As measured, Sr2WO5 (Pna21) has a band gap of 4.0 eV (powder, UV-vis diffuse reflectance). We ran hybrid DFT (HSE06) on orthorhombic Sr<sub>2</sub>WO<sub>5</sub> (Pnma) and found that its calculated minimum direct band gap is 4.37 eV, its calculated band-gap energy (incl. SOC) is 4.32 eV and its calculated SOC-corrected minimum direct gap is 4.34 eV.

We ran DFT (r2SCAN) on Ta2Ru5As (Pbam) and found that its optical absorption per unit volume of a small spherical particle in water between 400 and 700 nm is 5.9 μm²/μm³ and its optical absorption per unit volume of a small spherical particle in water between 700 and 1350 nm is 3.0 μm²/μm³.